Q: What does LDA give for titanium (Ti) [P6/mmm, No. 191]?
A: The volume per atom is 15.8 Å^3/atom.
When Ti (P63/mmc) is measured, the volume is 17.64 Å³/atom (diffraction).

Task: estimate the B3PW91 result for 4H-ZnS [P63mc].
Answer: theoretical minimum direct band gap 3.580 eV
Experiment gives ZnS (P63mc) a band gap of 3.85 eV (4H).

Q: What does vdW-DF-cx give for Cr<sub>6</sub>Ge<sub>6</sub>Zr [P6/mmm, No. 191] (-2.25% [0001] uniaxial strain)?
A: The electronic DOS in a window of about ±0.4 eV centered on the Fermi energy is 0.874 states/eV per atom.

Q: What does SevenNet-l3i5 (machine-learned potential) give for La<sub>3</sub>Mg<sub>4</sub>Sc [P4/mmm, No. 123]?
A: The second-order elastic constant C<sub>44</sub> is 22.36 GPa and the Hill-averaged Poisson ratio is 0.380.

Task: estimate the HSE06 result for NbO<sub>8</sub>TiV<sub>2</sub> [P2/m, No. 10] (at 7.5 gigapascals).
Answer: magnetic moment 0.25 μB per atom

Task: estimate the evGW0@r2SCAN result for MoSe<sub>6</sub>W<sub>2</sub> [P-6m2, No. 187] (+1.5% (0001) biaxial strain).
Answer: theoretical band gap 1.44 eV

Q: What does AK13 give for ordered GaSe<sub>0.5</sub>S<sub>0.5</sub> [P2/m, No. 10] (uniaxial [010] strain of +1%, laterally clamped)?
A: The effective mass of electrons is 0.51 mₑ.

Q: What does SCAN give for Ca<sub>2</sub>LaNbO<sub>6</sub> [C2/m, No. 12]?
A: The effective mass of electrons is 0.90 mₑ.

Task: estimate the SOGGA11 result for F<sub>4</sub>MnZn [Pnc2, No. 30] (remark: not the ground state; doubtful: it includes the strain energy of another functional's geometry).
Answer: formation energy -1.98 eV atom⁻¹

Task: estimate the r2SCAN+rVV10 result for GeO<sub>3</sub>Pd [C2/m, No. 12].
Answer: avg. 1NN shell distance (O site) 1.909 Å

Task: estimate the r²SCAN result for ordered Ge<sub>1.25</sub>Si<sub>1.75</sub>C [Pm, No. 6] (+1% [001] uniaxial strain).
Answer: longest Ge bond length in the first coordination shell 2.399 Å and average Poisson strain -0.236 %

Task: estimate the r²SCAN result for Mg<sub>2</sub>O<sub>8</sub>Ru<sub>3</sub> [C2/m, No. 12] (remark: doubtful: two programs disagree under PBEsol).
Answer: c 5.075 Å

Q: What does rVV10 give for C<sub>4</sub>H<sub>20</sub>B<sub>4</sub>Cl<sub>2</sub>P<sub>2</sub>O<sub>6</sub> [P-1, No. 2]?
A: The theoretical band gap is 3.64 eV.

Q: What does HISS give for A15 Cr<sub>3</sub>Pt?
A: The electronic DOS in a window of about ±0.2 eV centered on the Fermi energy is 1.002 states/eV per atom.

Q: What does PBEsol give for VNi6Si [P4/mmm] (+1.6% uniaxial strain along [100])?
A: The theoretical band gap is 0.00 eV.

Task: estimate the r²SCAN result for Ag2CuAl [P4/mmm].
Answer: incompressibility 121 GPa